antiperovskite Na3OCl, biaxial ε∥ = +0.5%, (001) plane; PET-MAD-S 1.6 (machine-learned potential); mean atomic volume 17.9 A^3/atom; vs experiment: unstrained Na3OCl (Pm-3m): volume = 18.18 Å³/atom (diffraction)